[PBEsol] GeSb2Se4, sheet: average in-plane Young's modulus Y_2D = 87.32 N/m
[PBE] VHf2C3 (C2/m, monoclinic), ε_[010] = -1%, uniaxial: maximum first-shell bond length around vanadium = 2.235 Å, mean lateral strain ε_lat = 0.209 %
[PW91] vanadium(IV) selenide (VSe2), free-standing 2D crystal (remark: doubtful): lowest ω_opt(Γ) (< 0 if imaginary) = 134.8 cm⁻¹
[PBEsol] ordered Zr0.5Ti0.5Si2 (Amm2, orthorhombic): mean atomic volume = 15 A^3/atom
[HSE03] wurtzite BP (P63mc): computed min. direct gap = 3.424 eV; vs experimental value: BP (F-43m): smallest direct gap 4.25 eV (film, photo- and electroreflectance)
[PBEsol] AlBaBO3F2 (P-62c, hexagonal), ε_biax = -0.5% in the (0001) plane (remark: doubtful): hole effective mass (harmonic mean over directions) = 4.131 m_e
[PBEsol] Na6S5O (P31m, trigonal), ε_biax = -1% in the (0001) plane: lattice strain Δd/d_0 of the (0001) planes = 0.311 %
[HSE06@PBE] ordered In0.5Ga0.5S0.5Se0.5, free-standing 2D crystal, strained -0.5% along both in-plane axes: VBM depth below vacuum = 6.3 eV
[GFN1-xTB (tight binding)] HfSi5C6 (P3m1): effective mass of electrons = 4.31 m_e
[PBE] Fe5SiC (Cmcm, orthorhombic): heat of formation = -0.2 eV per atom
[PBE] NbVW2 (P2/m), +2.4% uniaxial strain along [010]: DOS near E_F (about ±0.2 eV) = 0.804 states/eV per atom, mean Fermi velocity ⟨v_F⟩ = 4.733 10⁵ m/s, strain-induced change in total energy = 4.797 meV/atom, longitudinal stress in uniaxial tension (+) or compression (−) = 3.959 GPa
[PBEsol] L10 FePt (P4/mmm): DOS near E_F (about ±0.2 eV) = 0.647 states/eV per atom, mean Fermi velocity ⟨v_F⟩ = 5.147 10⁵ m/s, DOS spin polarization near E_F = -34.86 %, modulus of rigidity (Hill average) = 110.3 GPa, VRH Young's modulus = 285.9 GPa, elastic constant C11 = 445.4 GPa
[r²SCAN+D3(BJ)] beta-hafnium chloronitride: computed energy gap = 2.5 eV; vs experimental value: band gap 3.5 eV (β, indirect, approximate)
[HSE06@PBE] Li6NBr3 (Fm-3m): computed energy gap = 3.3 eV
[PBEsol] B2 RuTi (Pm-3m): DOS near E_F (about ±0.2 eV) = 0.254 states/eV per atom, mean Fermi velocity ⟨v_F⟩ = 7.313 10⁵ m/s, modulus of rigidity (Hill average) = 116.3 GPa, VRH Young's modulus = 299.4 GPa, elastic constant C11 = 447.9 GPa, elastic constant C12 = 127.8 GPa
[PBE] 19H-carborundum (P3m1, trigonal), +2% biaxial (10-10) strain at constant perpendicular cell length: average nearest-neighbor distance = 1.911 Å, shortest Si–neighbor distance in the first coordination shell = 1.910 Å, maximum first-shell bond length around silicon = 1.942 Å
[GFN1-xTB (tight binding)] ordered W0.75Mo0.25S2 (P-6m2, hexagonal) (remark: doubtful: it relaxed to a cell whose proportions differ from the given one's by over 8%): mean atomic volume = 17 A^3/atom
[r²SCAN+rVV10] NbWMo2Se8 (P3m1): DOS near E_F (about ±0.4 eV) = 0.205 states/eV per atom
[HSE06] SnPtS4, sheet: VBM depth below vacuum = 6.7 eV
[HSEsol] ordered In0.25Ga0.5Al0.25Se (P3m1, trigonal): computed min. direct gap = 1.600 eV
[GFN1-xTB (tight binding)] zirconium(IV) selenide (ZrSe2) (Pa-3, cubic): relative energy E_rel (reference: P42/nmc structure) = -82.07 meV/atom
[PBE] GaPt5P (P4/mmm, tetragonal): heat of formation = -0.5 eV per atom
[PBEsol] TiO (Fm-3m): bulk elastic modulus = 249 GPa
[PBE] FeCoB2 (Pmn21), -0.75% biaxial strain in the (001) plane: net spin moment = 0.3 μB per atom